{"formula": "Ti5Ge3", "sg": "No. 193", "xc": "SevenNet-0 (machine-learned potential)", "volume [Å³/atom]": 16.3, "expt.": "volume = 16.06 Å³/atom (diffraction)"}
{"formula": "WTaSe4", "case": "ultrathin sheet, uniaxially strained in-plane by +2%, normal to a shortest lattice vector", "xc": "PW91", "work function [eV]": 5.32}
{"formula": "SnHfS4", "sg": "No. 74", "xc": "r²SCAN", "remark": "without LO-TO splitting", "highest zone-center phonon [cm-1]": 336}
{"formula": "AgMn3N", "sg": "No. 115", "case": "biaxial ε∥ = -1.5%, (001) plane", "xc": "GGA-PBE", "volume [Å³/atom]": 12.2, "expt.": "unstrained AgMn3N (Pm-3m): volume = 12.99 Å³/atom (diffraction)"}